{"compound": "ReMoW₂S₈", "space_group": "P3m1", "method": "PBE+D3(BJ)", "V/N [Å3/atom]": 17.2}
{"compound": "Pb3S2Te", "space_group": "I4/mmm", "method": "r2SCAN+rVV10", "V/N [Å3/atom]": 29.1}
{"compound": "In₄PAs₃", "space_group": "I4̄2m", "method": "MACE-MPA-0 (machine-learned potential)", "V/N [Å3/atom]": 28.8}
{"compound": "Fe₈VSr₄O₁₇", "space_group": "C2", "method": "PBE+U", "V/N [Å3/atom]": 13.0}
{"compound": "B2 IrAl", "space_group": "Pm-3m", "method": "PBE", "remark": "doubtful", "average DOS within approximately ±0.2 eV of the Fermi level [states/eV per atom]": 0.240, "average electron speed at the Fermi level [10⁵ m/s]": 3.819}
{"compound": "L12 NiAu3", "space_group": "Pm-3m", "method": "EAM (force field)", "V/N [Å3/atom]": 15.6}
{"compound": "zirconium chloride (ZrCl₄)", "space_group": "P2/c", "method": "LDA", "V/N [Å3/atom]": 24.7, "experimental value": "volume = 27.82 Å³/atom (diffraction)"}
{"compound": "ScB₃N₄", "space_group": "P6̄m2", "system": "using the AlB₃N₄ cell parameters", "method": "LDA", "remark": "doubtful", "average DOS within approximately ±0.2 eV of the Fermi level [states/eV per atom]": 0.197}
{"compound": "ErFe4Si2", "space_group": "Pnnm", "method": "PBE", "E_form [eV per atom]": -0.48}
{"compound": "Mo₇WN₈", "space_group": "P6̄m2", "method": "MACE-MPA-0 (machine-learned potential)", "V/N [Å3/atom]": 9.9}
{"compound": "AlGa3O6", "space_group": "R3", "method": "PBEsol", "orientationally averaged effective hole mass (harmonic average) [m₀]": 1.488}
{"compound": "alpha-PbO", "space_group": "P4/nmm", "system": "+2.25% biaxial strain in the (001) plane, other dimensions held", "method": "LDA", "frequency of the lowest Γ-point optical mode (negative values denote imaginary frequencies) [cm⁻¹]": 82.83}
{"compound": "Mn₅Ba₂Ge₃O₁₈", "space_group": "P6̄", "method": "PBE+U", "a-axis length [Å]": 6.893, "cell length c [Å]": 10.18}
{"compound": "orthorhombic zinc germanium dinitride", "space_group": "Pna2₁", "system": "under biaxial strain of +1.2% in the (001) plane", "method": "PBE", "V/N [Å3/atom]": 12.0, "experimental value": "unstrained ZnGeN2 (Pna21): volume = 11.40 Å³/atom (diffraction)"}
{"compound": "In₂Cu", "space_group": "P3̄m1", "system": "under 2 GPa", "method": "PBEsol", "volume change [%]": -3.013}
{"compound": "Ti₂ZrHfO₈", "space_group": "P2", "method": "r2SCAN0", "calculated E_g [eV]": 5.39}